Relaxed structures from a DFT study of Ti on Mo's site in MoS2 (R3m)

They can include metastable forms and reference structures, such as a clean host or a free molecule. Learned potentials proposed many of the starting structures, and made any amorphous part.

A periodic cell (Mo15S32Ti), relaxed in DD-RSH-CAM with forces of up to 0.16 eV/Å left:
48
Lattice="6.3508 -3.6667 -6.1949 0 7.3333 -6.1949 6.3508 3.6667 6.1949" pbc="T T T"
S 6.355 -1.792 -7.711
S 4.768 0.94 -7.735
S 7.942 0.94 -7.732
S 3.193 3.655 -7.739
S 6.354 3.666 -7.74
S 9.516 3.655 -7.737
S 1.613 6.404 -7.714
S 4.78 6.412 -7.733
S 7.927 6.411 -7.734
S 11.096 6.403 -7.715
Mo 4.77 -0.883 -6.194
Mo 7.938 -0.882 -6.191
Mo 3.185 1.835 -6.196
Mo 6.355 1.845 -6.196
Mo 9.526 1.836 -6.193
Mo 1.613 4.563 -6.205
Mo 4.773 4.576 -6.204
Mo 7.936 4.576 -6.204
Mo 3.208 7.318 -6.197
Mo 6.355 7.33 -6.199
Mo 9.5 7.317 -6.201
S 6.353 -1.794 -4.681
S 4.769 0.944 -4.654
S 7.939 0.947 -4.652
S 3.193 3.666 -4.664
S 6.354 3.676 -4.662
S 9.516 3.668 -4.663
S 1.61 6.408 -4.689
S 4.78 6.411 -4.669
S 7.93 6.412 -4.668
S 11.098 6.409 -4.691
S 3.168 1.837 -1.522
S 6.352 1.838 -1.526
S 9.539 1.836 -1.525
S 4.763 4.583 -1.527
S 7.943 4.584 -1.529
S 6.354 7.334 -1.534
Mo 4.756 2.746 0.007
Mo 7.952 2.745 0.004
Mo 6.354 5.5 0.001
Mo 4.746 8.229 -0.01
S 3.167 1.835 1.528
S 6.356 1.835 1.53
S 9.542 1.834 1.524
S 4.765 4.59 1.536
S 7.946 4.589 1.534
S 6.355 7.346 1.52
Ti 6.354 3.66 6.186

A periodic cell (Mo15S32Ti, charge -1, net moment 1 μB), relaxed in DD-RSH-CAM with forces of up to 0.13 eV/Å left:
48
Lattice="6.3508 -3.6667 -6.1949 0 7.3333 -6.1949 6.3508 3.6667 6.1949" pbc="T T T"
S 6.354 -1.803 -7.716
S 4.768 0.934 -7.736
S 7.939 0.933 -7.734
S 3.188 3.663 -7.739
S 6.353 3.668 -7.739
S 9.517 3.661 -7.736
S 1.605 6.41 -7.716
S 4.774 6.415 -7.733
S 7.931 6.413 -7.732
S 11.101 6.409 -7.716
Mo 4.766 -0.887 -6.193
Mo 7.942 -0.888 -6.191
Mo 3.186 1.839 -6.198
Mo 6.353 1.843 -6.198
Mo 9.521 1.838 -6.194
Mo 1.609 4.566 -6.199
Mo 4.772 4.578 -6.202
Mo 7.935 4.578 -6.201
Mo 11.096 4.565 -6.198
Ti 0.002 7.33 -6.195
Mo 3.204 7.322 -6.194
Mo 6.354 7.327 -6.197
Mo 9.502 7.323 -6.196
S 6.352 -1.802 -4.669
S 4.768 0.939 -4.655
S 7.936 0.939 -4.653
S 3.19 3.665 -4.66
S 6.352 3.672 -4.661
S 9.515 3.666 -4.658
S 1.606 6.408 -4.675
S 4.776 6.41 -4.662
S 7.931 6.411 -4.662
S 11.099 6.409 -4.674
S 3.169 1.835 -1.523
S 6.352 1.835 -1.527
S 9.536 1.834 -1.525
S 4.762 4.585 -1.528
S 7.942 4.586 -1.531
S 6.351 7.339 -1.53
Mo 4.76 2.748 0.005
Mo 7.947 2.749 0.003
Mo 6.353 5.502 0.001
S 3.169 1.832 1.53
S 6.355 1.833 1.532
S 9.537 1.834 1.528
S 4.763 4.589 1.535
S 7.945 4.589 1.533
S 6.354 7.344 1.526

A periodic cell (Mo15S32Ti, charge -2), relaxed in DD-RSH-CAM with forces of up to 0.12 eV/Å left:
48
Lattice="6.3508 -3.6667 -6.1949 0 7.3333 -6.1949 6.3508 3.6667 6.1949" pbc="T T T"
S 4.767 0.921 -7.753
S 3.182 3.666 -7.754
S 6.351 3.666 -7.754
S 6.351 -1.822 -7.741
S 1.597 6.412 -7.737
S 7.936 6.413 -7.748
S 11.106 6.413 -7.737
Mo 3.188 1.838 -6.215
Mo 6.352 1.836 -6.216
Mo 4.77 4.578 -6.216
Mo 7.934 4.578 -6.215
Mo 6.352 7.32 -6.213
S 6.351 -1.818 -4.673
S 4.768 0.926 -4.672
S 7.935 0.926 -4.672
S 3.187 3.663 -4.673
S 6.351 3.665 -4.678
S 9.516 3.663 -4.672
S 1.597 6.411 -4.679
S 4.771 6.409 -4.675
S 7.932 6.409 -4.674
S 11.105 6.41 -4.676
S 4.766 -0.92 -1.554
S 1.584 4.588 -1.558
S 3.169 7.334 -1.557
S 3.169 1.829 -1.543
S 6.351 1.829 -1.547
S 9.532 1.829 -1.543
S 4.76 4.586 -1.548
S 7.941 4.586 -1.549
S 6.35 7.344 -1.544
Mo 3.197 -0.006 -0.014
Mo 9.507 -0.006 -0.013
Mo 4.761 2.748 -0.017
Mo 7.942 2.748 -0.017
Mo 1.594 2.768 -0.014
Mo 11.109 2.768 -0.014
Mo 3.165 5.505 -0.019
Mo 6.351 5.503 -0.017
Mo 4.747 8.233 -0.014
Mo 7.957 8.232 -0.015
S 3.173 1.83 1.515
S 6.351 1.83 1.514
S 9.529 1.831 1.515
S 4.76 4.586 1.514
S 7.943 4.586 1.514
S 6.352 7.339 1.513
Ti 6.353 3.665 6.184

A periodic cell (Mo15S32Ti, charge +2), relaxed in DD-RSH-CAM:
48
Lattice="6.3508 -3.6667 -6.1949 0 7.3333 -6.1949 6.3508 3.6667 6.1949" pbc="T T T"
S 3.214 3.648 -7.751
S 9.489 3.647 -7.753
S 6.351 -1.777 -7.713
S 4.761 0.938 -7.727
S 7.944 0.935 -7.729
S 6.35 3.674 -7.735
S 1.615 6.4 -7.707
S 4.785 6.412 -7.742
S 7.914 6.409 -7.748
S 11.09 6.403 -7.704
Mo 4.763 -0.886 -6.192
Mo 7.945 -0.891 -6.192
Mo 6.354 1.84 -6.194
Mo 1.682 4.544 -6.198
Mo 11.024 4.542 -6.201
Mo 4.767 4.587 -6.198
Mo 7.936 4.587 -6.2
Mo 6.354 7.322 -6.195
S 6.352 -1.789 -4.681
S 4.758 0.944 -4.661
S 7.948 0.941 -4.661
S 6.353 3.676 -4.659
S 1.617 6.395 -4.694
S 4.786 6.417 -4.652
S 11.084 6.396 -4.701
S 3.212 3.649 -4.646
S 9.492 3.649 -4.648
S 7.917 6.413 -4.649
S 3.172 1.828 -1.542
S 6.352 1.84 -1.524
S 9.535 1.828 -1.541
S 4.769 4.586 -1.543
S 7.936 4.585 -1.543
S 6.353 7.361 -1.512
Ti 0.008 0.009 -0.015
Mo 3.23 0 -0.006
Mo 9.464 -0.005 -0.01
Mo 4.735 2.748 -0.005
Mo 7.972 2.747 -0.005
Mo 3.196 5.499 -0.005
Mo 6.354 5.513 -0.008
Mo 9.507 5.499 -0.003
S 3.178 1.829 1.538
S 6.352 1.843 1.517
S 9.53 1.825 1.535
S 4.772 4.587 1.534
S 7.932 4.585 1.535
S 6.35 7.37 1.5

A periodic cell (Mo15S32Ti, charge +1, net moment 1 μB), relaxed in DD-RSH-CAM:
48
Lattice="6.3508 -3.6667 -6.1949 0 7.3333 -6.1949 6.3508 3.6667 6.1949" pbc="T T T"
S 6.352 -1.787 -7.712
S 4.767 0.947 -7.732
S 7.944 0.941 -7.733
S 3.204 3.652 -7.748
S 6.353 3.67 -7.736
S 9.504 3.652 -7.749
S 1.616 6.403 -7.716
S 4.786 6.411 -7.739
S 7.916 6.407 -7.75
S 11.091 6.405 -7.711
Mo 4.772 -0.868 -6.192
Mo 7.945 -0.879 -6.192
Mo 3.174 1.836 -6.195
Mo 6.358 1.845 -6.193
Mo 11.064 4.544 -6.203
Mo 1.649 4.554 -6.202
Mo 4.768 4.581 -6.2
Mo 7.938 4.583 -6.201
Mo 3.227 7.324 -6.2
Mo 9.462 7.314 -6.203
S 6.353 -1.793 -4.68
S 4.766 0.949 -4.653
S 7.946 0.944 -4.652
S 6.354 3.677 -4.66
S 9.505 3.659 -4.65
S 1.615 6.403 -4.687
S 4.786 6.413 -4.659
S 7.919 6.407 -4.65
S 11.089 6.404 -4.695
S 3.202 3.658 -4.649
S 3.173 1.836 -1.53
S 6.355 1.838 -1.53
S 9.539 1.832 -1.526
S 4.767 4.585 -1.534
S 7.943 4.584 -1.536
S 6.354 7.342 -1.526
Ti 0.008 -0.002 -0.01
Mo 6.359 -0.001 -0.003
Mo 4.755 2.747 0.001
Mo 7.957 2.748 0.001
Mo 3.182 5.504 0
Mo 6.357 5.502 -0.001
S 3.174 1.834 1.529
S 6.355 1.837 1.53
S 9.538 1.827 1.524
S 4.769 4.588 1.536
S 7.942 4.586 1.538
S 6.352 7.351 1.514

A periodic cell (Mo15S32Ti, net moment 2 μB), relaxed in DD-RSH-CAM:
48
Lattice="6.3508 -3.6667 -6.1949 0 7.3333 -6.1949 6.3508 3.6667 6.1949" pbc="T T T"
S 6.352 -1.792 -7.723
S 4.767 0.937 -7.734
S 7.942 0.929 -7.734
S 3.206 3.655 -7.748
S 6.353 3.67 -7.736
S 9.501 3.653 -7.75
S 1.609 6.404 -7.717
S 4.776 6.415 -7.738
S 7.923 6.41 -7.744
S 11.101 6.408 -7.711
Mo 4.766 -0.883 -6.195
Mo 3.178 1.837 -6.197
Mo 6.357 1.842 -6.197
Mo 11.054 4.549 -6.201
Mo 1.655 4.555 -6.199
Mo 4.77 4.583 -6.199
Mo 7.938 4.583 -6.199
Mo 6.355 7.325 -6.197
Mo 9.475 7.328 -6.201
S 6.352 -1.797 -4.671
S 4.767 0.939 -4.657
S 7.944 0.931 -4.657
S 6.354 3.672 -4.66
S 1.611 6.401 -4.68
S 4.777 6.415 -4.657
S 7.924 6.41 -4.651
S 11.098 6.404 -4.688
S 3.206 3.656 -4.648
S 9.502 3.655 -4.648
S 3.179 1.837 -1.537
S 6.354 1.835 -1.53
S 9.534 1.834 -1.531
S 4.767 4.587 -1.537
S 7.942 4.588 -1.537
S 6.354 7.35 -1.52
Ti 0.014 0.014 -0.006
Mo 3.217 0.01 -0.004
Mo 1.601 2.77 0.001
Mo 4.76 2.752 -0.001
Mo 7.952 2.753 -0.001
Mo 3.178 5.502 -0.003
Mo 6.356 5.503 -0.002
S 3.18 1.835 1.535
S 6.355 1.835 1.528
S 9.533 1.831 1.528
S 4.768 4.588 1.535
S 7.942 4.588 1.536
S 6.353 7.354 1.511
